AlIn3Sb4 (P-43m) / hybrid DFT (HSE06) / computed band-gap energy 0.79 eV
LiSnY2 (P4/mmm) / GAM (remark: doubtful: it relaxed to a cell whose proportions differ from the given one's by over 8%) / computed band-gap energy 0.00 eV
AgCuO2 (Pmmm) / PBEsol+DMFT / computed band-gap energy 0.00 eV
BrCl3Cs2I2Pb2 (Amm2) / hybrid DFT (HSE06) / computed band-gap energy 2.38 eV
AuNiPdSn (P3m1), lattice parameters set to InAuNiSn values / DFT (LDA) / computed band-gap energy 0.00 eV
Al2As3Ga4P3 (P-4m2), uniaxial strain ε = +1.5% along [100] / hybrid DFT (HSE06) / computed band-gap energy 1.92 eV
TaMoSe2Te2 (P3m1), -0.8% biaxial strain in the (0001) plane / DFT (LDA) / computed band-gap energy 0.00 eV
Cu2HfS2Te2Zn (Fmm2), pressurized to 4 GPa / rev-vdW-DF2 / computed band-gap energy 0.45 eV
Al3Ga4NP6 (R3m) / hybrid DFT (HSE06) / computed band-gap energy 1.17 eV
zirconium disilicide (Cmcm), (001)-plane biaxial strain: -1% / DFT (r2SCAN) / computed band-gap energy 0.00 eV; vs experiment: unstrained ZrSi2 (Cmcm): band gap 0 eV (metallic, no gap)
In3N6Sc2Y (P-3m1) / hybrid DFT (HSE06) / computed band-gap energy 1.73 eV
Ca2STe (P4/mmm) / vdW-DF-C09 / computed band-gap energy 1.78 eV
I4K2Pb (C2/m) / evGW@r2SCAN / computed band-gap energy 4.32 eV
scheelite strontium tungstate / MN15-L / computed band-gap energy 5.20 eV
Sc2Hf2O5Se2 (I4/mmm) / DD-RSH-CAM / computed band-gap energy 2.81 eV
H3LiMg (R3c), [11-20], [1-100] shear strain component = +0.75% / hybrid DFT (HSE06) / computed band-gap energy 5.13 eV
CdSe2Te6Zn7 (Pmm2), (010)-plane biaxial strain: -0.8% / DFT (LDA) / computed band-gap energy 0.69 eV
TaW5 (P-1) / HISS+SOC / computed band-gap energy 0.00 eV
AuBrCsRb (F-43m), lattice parameters set to CsRbAuI values / WC / computed band-gap energy 3.07 eV
InSbSc2 (R-3m) / DFT (r2SCAN) / computed band-gap energy 0.00 eV
Ta2Pt3 (I4/mmm) / hybrid DFT (HSE06) / computed band-gap energy 0.00 eV
Cu3Sn (Immm) / SG4 / computed band-gap energy 0.00 eV; vs experiment: Cu3Sn (phase not stated): band gap 0 eV (a metal, no gap)
rhombohedral yttrium oxyfluoride (R-3m) / DFT (r2SCAN) / computed band-gap energy 5.49 eV; vs experiment: band gap 7.2 eV (powder)
AuCdCuZn (F-43m) / hybrid DFT (HSE06) / computed band-gap energy 0.00 eV
Al5P3Sb2 (R3m), lattice parameters set to Ga5P3Sb2 values / DFT (LDA) (remark: doubtful: the gap is so narrow that the bands may be crossed or inverted) / computed band-gap energy 0.10 eV
Ba2Zn3Ga (Pmm2) / DFT (r2SCAN) (remark: doubtful: it relaxed to a cell whose proportions differ from the given one's by over 8%) / computed band-gap energy 0.00 eV
cubic Li3Bi (Fm-3m) / evGW@r2SCAN / computed band-gap energy 0.99 eV; vs experiment: band gap 0.7 eV (thermal gap)
Ca3Ga2O6 (I4/mmm), pressurized to 9 GPa / evGW0@PBEsol / computed band-gap energy 3.92 eV
lithium fluoride, (110)-plane biaxial strain: -1.6% / hybrid DFT (HSE06) / computed band-gap energy 11.63 eV; vs experiment: unstrained LiF (Fm-3m): band gap 13.6 eV (direct)
TiP-type hafnium phosphide / hybrid DFT (HSE06) / computed band-gap energy 0.00 eV
titanium nitride (P63/mmc), B4-type starting model / DFT (r2SCAN) / computed band-gap energy 0.00 eV; vs experiment: TiN (phase not stated): band gap 0 eV (metallic, no gap)
GaBNAs (P-6m2) / LDA (VWN) (remark: doubtful: the gap is so narrow that the bands may be crossed or inverted) / computed band-gap energy 0.10 eV